First-principles data

## ScHO2 (Cmc21)
DFT (LDA) results
remark: doubtful
orientationally averaged effective hole mass (harmonic average): 1.095 m0

## GaVTe4 (P-6m2), using the AlVTe4 cell parameters
PBE+D3(BJ) results
mean NN distance: 2.755 Å
mean bond length between the Ga site and its 6 nearest neighbours: 2.808 Å

## Li6CoMnN4 (I222), +1.5% biaxial strain in the (001) plane, other dimensions held
r2SCAN+rVV10 results
remark: doubtful
DOS within ~0.4 eV of E_F: 0.412 states/eV per atom

## ordered Mg0.5Zn0.5Se (R3m)
PW91 results
calculated E_gap: 1.78 eV

## HfZrO4, sheet, +2% uniaxial strain in its plane, at right angles to a shortest lattice vector, other dimensions held
PW91 results
E_vac − E_CBM: 3.66 eV

## M'-yttrium tantalate, (100) in-plane biaxial strain of -0.5%
PET-MAD-S 1.6+D3(BJ) (machine-learned potential) results
atomic volume: 12.1 Å³ per atom
experiment: unstrained YTaO4 (P2/c): volume 12.22 Å³/atom (diffraction)

## ZrC (F-43m), on the lattice of SnC
DFT-PBE results
calculated direct gap E_g,dir: 0.530 eV

## thenardite (sodium sulphate) (Fddd), (001) in-plane biaxial strain of +1.5%
MACE-MPA-0+D3(BJ) (machine-learned potential) results
atomic volume: 13.0 Å³ per atom
experiment: unstrained Na2SO4 (Fddd): volume 12.67 Å³/atom (diffraction)